Computed values

compound, space group, case, theory, remark, result, experiment
Mo8Nb, I4/mmm, -0.5% biaxial strain in the (001) plane, HSE, -, calculated electronic band gap 0.00 eV, -
AlGaIn2N4, Imm2, +2% biaxial strain in the (001) plane, TPSSh, -, calculated smallest direct gap 1.276 eV, -
MoW2ZrSe3S5, Pm, +0.5% uniaxial strain along [100], r2SCAN+D3(BJ), -, density of states N(E) averaged over approximately E_F ± 0.4 eV 0.250 states/eV per atom; energy difference ΔE with respect to the unstrained lattice 0.244 meV per atom; longitudinal stress in uniaxial tension (+) or compression (−) 0.898 GPa, -
NpP (neptunium phosphide), Pm-3m, -, GGA-PBEsol, -, cell volume per atom 18.2 Å³ per atom, -
Cu2USr2S5, C2/m, +2% uniaxial strain along [001], PBEsol+SOC, -, net magnetization 0.17 Bohr magnetons per atom, -
C14 Co2Ta, -, +3.6% biaxial strain in the (10-10) plane, GGA-PBEsol, -, calculated electronic band gap 0.00 eV, -
WTiCSi, R3m, +1.2% biaxial strain in the (0001) plane, r²SCAN, -, lattice parameter a 3.111 angstrom; c-axis length 18.91 angstrom; density 8.543 g cm⁻³; avg. NN distance r_NN 2.249 angstrom; smallest first-neighbour distance of titanium 2.111 angstrom; distance from Ti to its farthest first-shell neighbor 2.111 angstrom, -
SrSbVO5, P-1, -2% biaxial strain in the (100) plane, HSE, -, lattice parameter a 5.901 angstrom; cell length b 6.948 angstrom; c-axis length 7.170 angstrom; density 4.488 g cm⁻³; avg. NN distance r_NN 1.873 angstrom; smallest first-neighbour distance of vanadium 1.655 angstrom, -
InMg3Te4, Cmmm, -, GGA-PBEsol, -, density of states N(E) averaged over approximately E_F ± 0.2 eV 0.178 states/eV per atom, -
Al3B3N5As, Cm, -, r2SCAN+D3(BJ), -, density 2.884 g cm⁻³; avg. NN distance r_NN 1.606 angstrom; lattice parameter a 15.03 angstrom; cell length b 2.869 angstrom; c-axis length 8.099 angstrom; angle between the a and c axes of the conventional cell 121.5 degrees, -
CdMgLi2N2, R3m, on the lattice of Li2MgZnN2, HSEsol, -, calculated smallest direct gap 2.033 eV; hole effective mass m_h* harmonically averaged over directions 0.634 mₑ, -
C8H10ClN3O, P-1, at 0.5 GPa, PBEsol+D3(BJ), -, calculated smallest direct gap 2.776 eV, -
Ag4Co3Sr2, Fmmm, -, GGA-PBEsol, not the ground state, calculated electronic band gap 0.00 eV, -
NiAuCu2In8, I4/mmm, -, r²SCAN, -, cell volume per atom 21.1 Å³ per atom, -
Al3CoTa2, R-3m, -, EAM (force field), doubtful: it relaxed to a cell whose proportions differ from the given one's by over 8%; without LO-TO splitting, highest-frequency Γ mode without LO–TO splitting 453 cm⁻¹, -
Al2NiPt, P4/mmm, -, GGA-PBEsol, -, bulk modulus 186 GPa, -
Kr (krypton), P63/mmc, at 4 GPa, HSEsol, -, calculated smallest direct gap 8.790 eV; hole effective mass m_h* harmonically averaged over directions 1.267 mₑ, Kr (Fm-3m) at ambient pressure: band gap = 11.59 eV
LaPdIn4Ga2, P4/mmm, -, GGA-PBEsol, -, formation energy -0.47 eV/atom, -
AuCaAs, P4/nmm, -, PET-OMAD-S (machine-learned potential), -, bulk modulus 63 GPa, -
Ca2ZrTiO6, P4/mmm, -, G0W0+BSE, -, refractive index n at 589 nm with electron-hole interaction 2.214, -
BaTa4O6, P4/mmm, -, SevenNet-0 (machine-learned potential), -, lowest optical phonon frequency at Γ (imaginary shown as negative) 66.64 cm⁻¹, -
cyclohexasulfur (sulphur), -, -2.25% biaxial strain in the (11-20) plane, LDA, -, calculated electronic band gap 1.95 eV, unstrained S (Fddd): band gap = 2.6 eV (300 K)
NbTaLi2O6, R3, -, LDA, -, calculated electronic band gap 3.54 eV, -
PtCaO3, P63/mmc, -, GGA-PBEsol, -, hole effective mass m_h* harmonically averaged over directions 1.602 mₑ, -
18R-tin(IV) selenide, -, at 2 GPa, vdW-DF2, -, cell volume per atom 28.4 Å³ per atom, SnSe2 (P-3m1) at ambient pressure: volume = 25.73 Å³/atom (diffraction)
Pd4Hf3Si4, Immm, -, GGA-PBEsol, -, formation energy -0.91 eV/atom, -
RuMoNb2, P4/mmm, -, MACE-MPA-0 (machine-learned potential), -, elastic stiffness coefficient c44 70.17 GPa; isotropic Poisson ratio (VRH) 0.337; polycrystalline longitudinal elastic wave velocity v_l 6.288 km/s; transverse elastic wave velocity in the polycrystal 3.120 km/s; Debye temperature from elastic constants 409.6 K, -
Pt2VTaSe8, P-1, -, optB86b-vdW, doubtful: it includes the strain energy of another functional's geometry, formation energy -0.46 eV/atom, -
Sc4PTe4, I4/m, -, PET-OMat-S (machine-learned potential), -, lowest optical phonon frequency at Γ (imaginary shown as negative) 67.63 cm⁻¹, -
BeSe2, C2/m, at 2 GPa, rMS-RPBEl, doubtful, density of states N(E) averaged over approximately E_F ± 0.2 eV 0.168 states/eV per atom; Fermi velocity averaged over the Fermi surface 5.186 10⁵ m/s; ΔH relative to Pnnm 76.34 meV per atom, -
Ir6VHf, Fm-3m, -, SevenNet-0 (machine-learned potential), -, polycrystalline longitudinal elastic wave velocity v_l 4.514 km/s; transverse elastic wave velocity in the polycrystal 1.962 km/s; Debye temperature from elastic constants 267.9 K, -
Zr2RuSi3, P63/mmc, -, SevenNet-0 (machine-learned potential), -, formation energy -0.78 eV/atom, -